Simulation summary

| crystal | symmetry | theory | remark | result | observed |
|---|---|---|---|---|---|
| monoclinic GeP | - | rVV10 | - | lattice constant a 15.498 Å; lattice constant b 3.715 Å; lattice constant c 9.369 Å; cell angle β 101.18 degrees | a = 15.14, b = 3.638, c = 9.19 Å (on the paper's own axes) |
| Zn2In2S5 | R3m, #160 | DFT-r2SCAN | - | formation energy -0.78 eV per atom | - |
| ZrSe3 | P21/m | DFT-PBE | of the electrons alone, at long wavelengths | refractive index 3.06; birefringence 1.27 | - |
| L21 Ni2TiSn | - | vdW-DF3-opt2 | - | volume 14.0 Å³ per atom | volume 14.11 Å³/atom (diffraction) |
| KI | Fm-3m | revTPSS | - | volume 46.0 Å³ per atom | volume 43.78 Å³/atom (diffraction) |
| SiB6 | Pm-3m, #221 | HSEsol | - | calculated band gap 0.49 eV | SiB6 (Pnnm): band gap 0.5 eV (approximate) |
| Magnéli phase V5O9 | P-1, #2 | B3LYP | - | volume 10.4 Å³ per atom | volume 10.00 Å³/atom (diffraction) |
| BiSbTeSe2 | R3m, #160 | r2SCAN+rVV10 | - | volume 30.0 Å³ per atom | - |